Computed values

WNbCo6 in P-6m2 | PET-OMat-S (machine-learned potential) | Hill shear modulus: 124.3 GPa | E_VRH: 317.5 GPa | elastic tensor component C11: 419.2 GPa | elastic tensor component C12: 169.4 GPa | elastic tensor component C13: 130.0 GPa | elastic tensor component C33: 445.4 GPa
ScCoBC in P4mm | MACE-MPA-0 (machine-learned potential) | Hill shear modulus: 54.78 GPa | E_VRH: 148.6 GPa | elastic tensor component C11: 277.6 GPa | elastic tensor component C12: 121.5 GPa | elastic tensor component C13: 102.5 GPa | elastic tensor component C33: 350.1 GPa
face-centered cubic Al | EAM (force field) | Hill shear modulus: 25.65 GPa | E_VRH: 69.05 GPa | elastic tensor component C11: 104.6 GPa | elastic tensor component C12: 59.94 GPa | elastic tensor component C44: 28.14 GPa [measured: shear modulus 26 GPa (typical value), Young's modulus 71 GPa (face-centered cubic), C11 108 GPa (fcc), C12 61.3 GPa (cubic, single crystal, 298 K), C44 28 GPa (single crystal, 300 K)]
ordered Ga0.5Al1.5O3 in R-3 | r2SCAN | Hill shear modulus: 127.6 GPa | E_VRH: 317.3 GPa | elastic tensor component C11: 461.0 GPa | elastic tensor component C12: 146.2 GPa | elastic tensor component C13: 79.78 GPa
AlGa2N3 in P3m1 | MACE-MPA-0 (machine-learned potential) | Hill shear modulus: 100.5 GPa | E_VRH: 249.8 GPa | elastic tensor component C11: 329.1 GPa | elastic tensor component C12: 93.37 GPa | elastic tensor component C13: 60.48 GPa | elastic tensor component C33: 369.3 GPa
AlBNSb in P-6m2 | PET-MAD-S 1.6+D3(BJ) (machine-learned potential) | Hill shear modulus: 41.42 GPa | E_VRH: 104.4 GPa | elastic tensor component C11: 347.6 GPa | elastic tensor component C12: 147.2 GPa | elastic tensor component C13: 8.30 GPa | elastic tensor component C33: 29.91 GPa
CdSnSb2 in I-42d | PBEsol | Hill shear modulus: 18.23 GPa | E_VRH: 47.92 GPa | elastic tensor component C11: 59.11 GPa | elastic tensor component C12: 35.08 GPa | elastic tensor component C13: 34.98 GPa | elastic tensor component C33: 58.80 GPa
InGaSe3 in P6_3/mmc | PET-OMat-S (machine-learned potential) | Hill shear modulus: 15.40 GPa | E_VRH: 42.07 GPa | elastic tensor component C11: 74.31 GPa | elastic tensor component C12: 58.45 GPa | elastic tensor component C13: 32.64 GPa | elastic tensor component C33: 77.67 GPa
Cu2OS in R-3m | PET-OMat-S (machine-learned potential) | Hill shear modulus: 42.20 GPa | E_VRH: 114.4 GPa | νH: 0.355 | polycrystalline longitudinal sound velocity: 5.515 km s⁻¹ | polycrystalline transverse sound velocity: 2.613 km s⁻¹ | θD^el: 384.8 K
RuCuAl in I4mm | PET-OMAD-S (machine-learned potential) | Hill shear modulus: 56.46 GPa | E_VRH: 153.6 GPa | elastic tensor component C11: 203.2 GPa | elastic tensor component C12: 174.6 GPa | elastic tensor component C13: 166.8 GPa | elastic tensor component C33: 225.8 GPa
Ca4InBi in P4mm | PET-MAD-S 1.6 (machine-learned potential) | Hill shear modulus: 16.77 GPa | E_VRH: 42.13 GPa | elastic tensor component C11: 37.13 GPa | elastic tensor component C12: 21.02 GPa | elastic tensor component C13: 21.12 GPa | elastic tensor component C33: 67.05 GPa
FeMn2Ni in P4/mmm | SevenNet-l3i5 (machine-learned potential) (remark: not the ground state; doubtful: it relaxed to a cell whose proportions differ from the given one's by over 8%) | Hill shear modulus: 57.01 GPa | E_VRH: 163.7 GPa | elastic tensor component C11: 510.6 GPa | elastic tensor component C12: 339.0 GPa | elastic tensor component C13: 420.6 GPa | elastic tensor component C33: 425.0 GPa
wurtzite CdTe in P63mc | PBE | Hill shear modulus: 12.92 GPa | E_VRH: 34.49 GPa | elastic tensor component C11: 53.05 GPa | elastic tensor component C12: 28.18 GPa | elastic tensor component C13: 22.35 GPa [measured: CdTe (F-43m): shear modulus 14.2 GPa, Young's modulus 37.3 GPa]
ordered Cd0.5Zn0.5Te in P-4m2, constrained to the HgZnTe2 lattice | PET-OMat-S (machine-learned potential) | Hill shear modulus: 16.96 GPa | E_VRH: 44.11 GPa | elastic tensor component C11: 62.40 GPa | elastic tensor component C12: 17.00 GPa | elastic tensor component C13: 30.10 GPa | elastic tensor component C33: 51.71 GPa
CrFePt2 in P4/mmm | PET-OMat-S (machine-learned potential) | Hill shear modulus: 138.6 GPa | E_VRH: 324.8 GPa | elastic tensor component C11: 270.2 GPa | elastic tensor component C12: 72.72 GPa | elastic tensor component C13: 118.1 GPa | elastic tensor component C33: 354.2 GPa
Ti in Fm-3m | MEAM (force field) | Hill shear modulus: 46.58 GPa | E_VRH: 122.3 GPa | structural energy difference ΔE relative to the hcp phase: 48.24 meV atom⁻¹ | νH: 0.312 | polycrystalline longitudinal sound velocity: 6.158 km s⁻¹ | polycrystalline transverse sound velocity: 3.216 km s⁻¹ [measured: Ti (P63/mmc): Young's modulus 107 GPa (>99% pure), Poisson's ratio 0.31 (polycrystal, 298 K), longitudinal speed of sound 6.16 km/s, transverse speed of sound 3125 m/s (298 K); Ti (phase not stated): shear modulus 44 GPa (298 K, from measured Young's modulus and Poisson's ratio, impulse excitation)]
PtNiAgCu5 in Pmm2 | SevenNet-0 (machine-learned potential) | Hill shear modulus: 42.35 GPa | E_VRH: 116.3 GPa | νH: 0.373 | polycrystalline longitudinal sound velocity: 4.374 km s⁻¹ | polycrystalline transverse sound velocity: 1.970 km s⁻¹ | θD^el: 281.9 K
Mg3Cd3S5Se in P3m1 | SevenNet-l3i5 (machine-learned potential) | Hill shear modulus: 16.43 GPa | E_VRH: 44.56 GPa | elastic tensor component C11: 75.26 GPa | elastic tensor component C12: 43.49 GPa | elastic tensor component C13: 36.48 GPa | elastic tensor component C33: 82.35 GPa
CdTiO2Se in P4/mmm | MACE-MPA-0 (machine-learned potential) | Hill shear modulus: 49.31 GPa | E_VRH: 126.4 GPa | elastic tensor component C11: 326.2 GPa | elastic tensor component C12: 90.32 GPa | elastic tensor component C13: 28.68 GPa | elastic tensor component C33: 95.20 GPa
zinc-blende GaP in F-43m | PBE | Hill shear modulus: 51.20 GPa | E_VRH: 125.6 GPa | elastic tensor component C11: 125.0 GPa | elastic tensor component C12: 52.35 GPa | elastic tensor component C44: 64.43 GPa [measured: shear modulus 55.3 GPa (isotropic average of measured elastic constants), Young's modulus 140 GPa, C11 141.2 GPa (single crystal, 300 K), C12 62 GPa, C44 70.3 GPa (298 K)]
Ga5AlAs5Sb in P3m1 | r2SCAN | Hill shear modulus: 43.56 GPa | E_VRH: 107.8 GPa | elastic tensor component C11: 132.4 GPa | elastic tensor component C12: 42.85 GPa | elastic tensor component C13: 27.35 GPa | elastic tensor component C33: 157.0 GPa
TiMo5N6 in C2/m | PET-OMAD-S (machine-learned potential) | Hill shear modulus: 202.6 GPa | E_VRH: 504.7 GPa | νH: 0.246 | polycrystalline longitudinal sound velocity: 8.309 km s⁻¹ | polycrystalline transverse sound velocity: 4.825 km s⁻¹ | θD^el: 746.7 K
InGa2As3 in P6_3mc | PBEsol | Hill shear modulus: 34.17 GPa | E_VRH: 86.75 GPa | elastic tensor component C11: 110.1 GPa | elastic tensor component C12: 42.42 GPa | elastic tensor component C13: 30.60 GPa | elastic tensor component C33: 137.2 GPa
ordered Ga0.125Al0.875 in P4/mmm | PET-OMAD-S (machine-learned potential) | Hill shear modulus: 29.80 GPa | E_VRH: 79.35 GPa | elastic tensor component C11: 121.0 GPa | elastic tensor component C12: 53.07 GPa | elastic tensor component C13: 61.94 GPa | elastic tensor component C33: 110.9 GPa